Calculated properties

r²SCAN predicts that Nb<sub>2</sub>Ti<sub>3</sub>Ge<sub>3</sub> (P3, No. 143) (remark: the magnetic order is undecided) has a maximum on-site magnetic moment of 0.19 μB, a magnetization of 0.06 T, a magnitude of the spin polarization at the Fermi level of 28 % and an E(lowest non-FM order) − E(FM) of 2 meV per magnetic atom. r²SCAN predicts that the (0001) Cu<sub>3</sub>La<sub>2</sub>CaSi<sub>3</sub> surface (P-6m2, No. 187) has a specific surface energy of 1.13 J m⁻². r2SCAN+rVV10 predicts that NbCu<sub>2</sub>CsTe<sub>4</sub> (Pma2, No. 28) has a volume per atom of 35.4 A^3/atom. r2SCAN+rVV10 predicts that BaSnI (P-3m1) has a magnetic moment of 0.00 Bohr magnetons per atom. r²SCAN gives Al<sub>2</sub>LaGe<sub>2</sub> (P-3m1, No. 164) a mass per unit volume of 4.99 g/cm3, an energy of cohesion of 4.32 eV per atom and a density of states at the Fermi level of 0.35 per eV per atom. r2SCAN+rVV10 gives the (010) bismuth chloride surface (Cmcm, No. 63) (against: GaAs) an E<sub>vac</sub> − E<sub>VBM</sub> (semilocal DFT) of 8.08 eV and a semilocal electron affinity χ = E<sub>vac</sub> − E<sub>C</sub> of 4.93 eV. NEVPT2 gives AlAgGe<sub>2</sub>O<sub>6</sub> (C2/c, No. 15) a Cr³⁺ ⁴T2 band energy of 1.89 eV and a Cr(III) ⁴T1(F) vertical excitation energy of 2.87 eV. r²SCAN predicts that Ag3HgZn (P3m1) has an enthalpy of formation of 0.06 eV per atom. GGA-PBE predicts that the (001) Cu<sub>4</sub>KSe<sub>3</sub> surface (P4/mmm, No. 123) (another cut) has a specific surface energy of 0.48 J m⁻². r²SCAN gives DyCo2Si2 (I4/mmm) a mass per unit volume of 7.79 g/cm3, a ΔE vs. competing phases of -95 meV per atom and a density of states at the Fermi level of 0.43 per eV per atom. PBE hop and exchange barriers with kinetic Monte Carlo gives Au on Pd(100) at −2% strain, at 285 K and 0.01 ML/s a share of atoms swapped into the seed layer of 0.0 %. r2SCAN+rVV10 gives TlCaI3 (Cmcm) a mass per unit volume of 5.33 g/cm3, a ΔE vs. competing phases of -2 meV per atom and an energy of cohesion of 3.19 eV per atom. GGA-PBE predicts that L12 Ir<sub>3</sub>Ta (Pm-3m, No. 221) has a mass per unit volume of 20.84 g/cm3, an energy of cohesion of 8.22 eV per atom and a density of states at the Fermi level of 0.33 per eV per atom. As measured, it has a density of 20.6 g/cm³ (approximate). r2SCAN+D4 predicts that ZnSbO<sub>2</sub>Br (Cmcm, No. 63) has a calculated smallest valence-to-conduction band separation at the same k-point of 2.86 eV. r²SCAN gives NiNa<sub>2</sub>O<sub>2</sub> (Cmc2<sub>1</sub>, No. 36) an enthalpy of formation of -1.39 eV per atom. r2SCAN+rVV10 predicts that the (111) ThN<sub>2</sub>H<sub>2</sub> surface (Pa-3, No. 205) has an E<sub>vac</sub> − E<sub>VBM</sub> of 4.55 eV. the Bethe-Salpeter equation (on r2SCAN's bands) predicts that TaS<sub>2</sub>Cl<sub>2</sub> (P-1, No. 2) (gap: HSE06) has a BSE binding energy of the lowest singlet exciton of 0.864 eV and a singlet–triplet energy gap ΔE<sub>ST</sub> of 169.2 meV. r²SCAN gives BaMgF4 (Cmc21) a volume per atom of 14.5 A^3/atom. When BaMgF4 (Cmc21) is measured, the volume is 14.47 Å³/atom (150 K, diffraction). r²SCAN gives hexagonal lanthanum oxide (P-3m1, No. 164) a magnetic moment of 0.00 Bohr magnetons per atom. optB86b-vdW predicts that yttrium iodide (Cmcm, No. 63) has a calculated smallest valence-to-conduction band separation at the same k-point of 1.81 eV. a fit to the RPA's screening (on r2SCAN's bands) predicts that B3 beryllium telluride has a screening parameter of 1.21 Å⁻¹. r²SCAN gives Ni<sub>3</sub>Gd<sub>5</sub> (P6<sub>3</sub>/mcm, No. 193) a calculated energy band gap of 0.00 eV. ΔSCF r2SCAN with transition dipole from the orbitals predicts that the negatively charged NV center in cubic SiC strained by (−1%, −1%, −1%) has a radiative lifetime τ<sub>rad</sub> of 42.4 ns. RPBE predicts that the (0001) Pt<sub>2</sub>Er<sub>3</sub> surface (P-3m1, No. 164) has an E<sub>ad</sub> of H using RPBE of -0.13 eV, an E<sub>ad</sub> of N using RPBE of -1.28 eV and a RPBE adsorption energy of H relative to that of N of 1.15 eV.